According to LDA, stibnite diantimony trisulfide (Pnma) (remark: without LO-TO splitting) has a highest-frequency Γ mode without LO–TO splitting of 323 cm^-1. At the r²SCAN0 level, demicheleite-(I) (BiSI) (Pnma) (on the r2SCAN+rVV10 structure) shows a calculated minimum direct band gap of 3.35 eV. Experiment gives BiSI (Pnma) a smallest direct gap of 1.63 eV (room-temperature photoluminescence peak). At the vdW-DF-cx level, triclinic La4Cu6MnS10 (P-1) shows a total magnetic moment per atom of 0.24 μ_B/atom. At the LAK level, rhombohedral perovskite praseodymium orthoaluminate shows a bulk modulus K of 202 GPa. At the DD-RSH-CAM level, rhombohedral diantimony tritelluride (R-3m) (geometry: r2SCAN-rVV10) (remark: without spin–orbit coupling, which may invert its bands) shows a calculated Eg of 0.30 eV. Experimentally, it has a band gap of 0.3 eV (300 K). According to revPBE, AlO(OH) (Pmn21) has a bulk modulus K of 131 GPa. Experimentally, it has a bulk modulus of 162.9 GPa (single crystal, Brillouin scattering). At the vdW-DF2 level, ScAu (Pm-3m) shows a lattice constant a of 3.485 Å. In experiments on ScAu (Pm-3m), a = 3.37 Å (diffraction). According to LDA, rhombohedral Tl3AsSe3 (thallium arsenic selenide) (R3m) has a lattice constant a of 9.562 Å and a c-axis lattice parameter of 7.008 Å. Experimentally, it has a = 9.8, c = 7.08 Å. According to PBE0, LaCuOS (P4/nmm) has a formation enthalpy of -2.25 eV per atom. According to HSE06+D3, chalcopyrite copper aluminium ditelluride has a formation enthalpy of -0.41 eV per atom. At the r2SCAN level, orthorhombic Pd2Ga (Pnma) shows a formation enthalpy of -0.64 eV per atom. When Pd2Ga (Pnma) is measured, the formation enthalpy is -193 kJ/mol (give or take 0.021, by high-temperature direct synthesis calorimetry). According to optB86b-vdW, monoclinic LaVO4 (lanthanum orthovanadate) (P2_1/c) (remark: without LO-TO splitting) has a highest-frequency Γ mode without LO–TO splitting of 876 cm^-1. Measurements on it find a highest zone-centre phonon of 881 cm⁻¹ (monazite, infrared). According to HSE06, tetragonal TlAgTe2 (I-4m2) has an atomic volume of 29.5 Å3/atom. In experiments on it, the volume is 29.23 Å³/atom (diffraction). At the r²SCAN+D3 level, trigonal CaMg2Bi2 (P-3m1) shows a lattice constant a of 4.720 Å and a c-axis lattice parameter of 7.628 Å. As measured, it has a = 4.724, c = 7.651 Å (173 K, diffraction). According to HSEsol, tetragonal Cr5Ge3 (I4/mcm) has an atomic volume of 15.1 Å3/atom. At the optB88-vdW level, La4Ni3O10 (Cmce) shows a spin moment per Ni atom of 0.56 μB. According to HSE06+D3, L21 Rh2MnSn has a spin moment per Rh atom of 0.49 μB and a spin moment per Mn atom of 4.19 μB. At the rev-vdW-DF2 level, alpha-elemental tantalum shows a bulk modulus K of 203 GPa. Measurements on Ta (Im-3m) find a bulk modulus of 200 GPa. According to HISS, Cu2SnS3 (Cc) (on the r2SCAN structure) has a calculated Eg of 1.02 eV. At the RPBE level, orthorhombic InI (indium monoiodide) (Cmcm) (remark: it relaxed far from the starting structure) shows a calculated Eg of 2.33 eV. At the AM05 level, cubic Laves phase LaAl2 (Fd-3m) shows a lattice constant a of 8.048 Å. Experiment gives LaAl2 (Fd-3m) a = 8.16 Å (C15 (Cu2Mg type)). At the RPBE level, orthorhombic CsSmCdSe3 (Cmcm) shows an atomic volume of 36.1 Å3/atom. As measured, it has a volume of 31.66 Å³/atom (153 K, diffraction). According to revPBE+D3, layered perovskite SRO214 has an atomic volume of 13.6 Å3/atom. In the lab, it shows a volume of 13.63 Å³/atom (295 K, diffraction). According to BEEF-vdW, stibnite-type bismuth sulphide (remark: from a calculation that gave no moduli) has an elastic constant C11 of 19.4 GPa, an elastic constant C12 of 11.6 GPa, an elastic constant C13 of 10.3 GPa, an elastic constant C33 of 47.1 GPa, an elastic constant C44 of 24.4 GPa and an elastic constant C66 of -0.8 GPa.